{"formula": "rutile TiO2", "sg": "P42/mnm", "case": "+2% uniaxial strain along [100], other dimensions held", "xc": "PET-OMat-S (machine-learned potential)", "energy relative to the unstrained cell [meV/atom]": 3.471, "uniaxial stress, positive in tension [GPa]": 5.178}
{"formula": "NbO₅Ta", "sg": "C2/m", "case": "100% unlike-species pairs, C2/m ordering", "xc": "DFT-PBE", "formation energy [eV per atom]": -2.71}
{"formula": "gamma-Ni", "xc": "DFT (LDA)", "density of states within about 0.2 eV of the Fermi level [states/eV per atom]": 1.601, "mean Fermi velocity [10⁵ m/s]": 2.943, "spin polarisation near the Fermi level [%]": -78.43, "shear modulus (Hill average) [GPa]": 112.8, "Young's modulus (Hill average) [GPa]": 295.7, "elastic constant C11 [GPa]": 350.9, "observed": "shear modulus 76 GPa (electroformed), Young's modulus 199.5 GPa (293 K, unmagnetised, soft), C11 248.1 GPa (fcc, 298 K)"}
{"formula": "N₂TaV", "sg": "P4/mmm", "xc": "DFT-PBE", "remark": "not the ground state", "density of states within about 0.2 eV of the Fermi level [states/eV per atom]": 0.664, "mean Fermi velocity [10⁵ m/s]": 4.745, "spin polarisation near the Fermi level [%]": 29.86, "largest spin moment on one atom [μB]": 1.062}
{"formula": "ordered Hf₀.₅Zr₀.₅O₂", "sg": "P4̄m2", "case": "+2% strain applied along the [110] axis", "xc": "DFT-PBE", "energy relative to the unstrained cell [meV/atom]": 5.460, "uniaxial stress, positive in tension [GPa]": 7.971}
{"formula": "Ge₂Te₅Y₂", "sg": "P3̄m1", "case": "under biaxial strain of +0.75% in the (0001) plane", "xc": "rVV10", "theoretical smallest direct gap [eV]": 0.834}
{"formula": "HfVNb2Si4", "sg": "Pmmm", "case": "at 20 GPa", "xc": "DFT-PBE", "lattice constant a [Å]": 3.477, "lattice constant b [Å]": 4.382, "lattice constant c [Å]": 7.363, "density [g/cm³]": 7.808, "mean distance to the nearest neighbour [Å]": 2.504, "mean distance from the V site to its 12 nearest neighbours [Å]": 2.694}
{"formula": "Cd₂OTe", "sg": "P3m1", "case": "4 GPa", "xc": "PET-OMat-S (machine-learned potential)", "volume [Å³ per atom]": 23.6}
{"formula": "CaPt₅", "sg": "P6/mmm", "xc": "DFT (LDA)", "volume [Å³ per atom]": 17.5}
{"formula": "GeO₃Sn", "sg": "Amm2", "xc": "DFT-PBEsol", "hole mass (harmonic mean over directions) [m_e]": 1.498}
{"formula": "ordered InSe₀.₇₅S₀.₂₅", "sg": "P3m1", "xc": "DFT-HSE06", "theoretical smallest direct gap [eV]": 0.953}
{"formula": "GaAlO3", "sg": "R32", "case": "-3.6% biaxial strain in the (11-20) plane, other dimensions held", "xc": "DFT (LDA)", "theoretical band gap [eV]": 4.62, "observed": "GaAlO3 (alloy, R-3c): band gap 6.45 eV (film, XPS energy-loss onset)"}
{"formula": "GeS", "case": "free-standing 2D crystal, keeping the GeSe lattice", "xc": "DFT-PBEsol", "hole mass (harmonic mean over directions) [m_e]": 0.321}
{"formula": "BaHf₂S₆W₂", "sg": "P4/mmm", "xc": "revPBE", "density of states within about 0.4 eV of the Fermi level [states/eV per atom]": 0.278}
{"formula": "MoS₄Ti", "sg": "P6̄m2", "case": "2 GPa", "xc": "PBE+D3(BJ)", "density of states at the Fermi level [states/eV per atom]": 0.284}
{"formula": "cubic Ag₂O", "sg": "Pn3̄m", "xc": "DFT-PBEsol", "volume [Å³ per atom]": 17.3, "observed": "volume 17.50 Å³/atom (diffraction)"}